Calculated properties

crystal & symmetry & system & functional & remark & result & experimental value \\
\hline
orthorhombic Ni4AlGe & Pmc2_1 & Tl-on-Al substitution (Tl_Al), on 1 of 4 sublattice sites & HSE06 & - & substitution energy 2.82 eV & - \\
rhombohedral LaYO2 & R-3m & (11-20) surface, t_film = 13.4 Å & MACE-MPA-0 (machine-learned potential) & - & surface energy 0.70 J/m2 & - \\
AlB2-type niobium diboride & - & Cu-on-Nb substitution (Cu_Nb), on 1 of 8 sublattice sites & r2SCAN & - & density of states within about 0.4 eV of the Fermi level 0.279 states/eV per atom & - \\
tetragonal CoPt5Ni4 & P4/mmm & Zn-on-Pt substitution (Zn_Pt) (site 2 of 3), 10% Zn doping & r2SCAN & - & density of states within about 0.4 eV of the Fermi level 0.965 states/eV per atom; spin polarisation near the Fermi level -57.89 %; net spin moment of the cell 13.14 μB; largest spin moment on one atom 2.124 μB & - \\
cubic indium & P4_132 & (001) surface, t_film = 6.0 Å & r2SCAN & - & work function 4.02 eV & In (I4/mmm): work function = 4.12 eV \\
monoclinic Sc2CuAgO4 & C2/m & - & r2SCAN & - & energy of formation -2.56 eV/atom & - \\
monoclinic Li2BaSiSTeSe2 & Cm & - & PBEsol & - & mean distance from Se to its nearest neighbour 2.287 Å; mean distance from Te to its nearest neighbour 2.510 Å & - \\
triclinic ScAg3As2O7N & P1 & intermediate pair & HSE06 & doubtful: the reference from which the result counts may be unsound & interaction energy of the pair (negative for attraction) 0.005 eV & - \\
hexagonal VNiGa & P-6m2 & (11-20) surface, t_film = 4.1 Å & HSE03 & - & theoretical band gap 0.00 eV & - \\
tetragonal magnesium boron nitride & P4/mmm & (110) surface, t_film = 4.4 Å & HSE06 & - & theoretical band gap 2.04 eV & - \\
orthorhombic Na2PtS2 & Immm & (010) surface, t_film = 6.6 Å & HSE06 & - & theoretical smallest direct gap 2.960 eV & - \\
MgAu2Ga & P63/mmc & (10-10) surface, 3.8 Å film & LDA & - & work function 4.38 eV & - \\
Li3Tl & Fm-3m & Sn substituting for Tl, 1 in 8 & PET-MAD-S 1.6 (machine-learned potential) & - & substitution energy -0.71 eV & - \\
tetragonal Sc5MnCu4 & P4/mmm & (110) surface, t_film = 6.7 Å & HISS & doubtful: it includes the strain energy of another functional's geometry & surface energy 1.39 J/m2 & - \\
monoclinic Ta2PdS6 & C2/m & Te-on-S substitution (Te_S) (site 2 of 3), on 1 of 18 sublattice sites & rVV10 & - & substitution energy 1.25 eV & - \\
CdClI & - & Br-on-Cl substitution (Br_Cl) in a sheet, on 1 of 12 sublattice sites & PBEsol & - & substitution energy 0.22 eV & - \\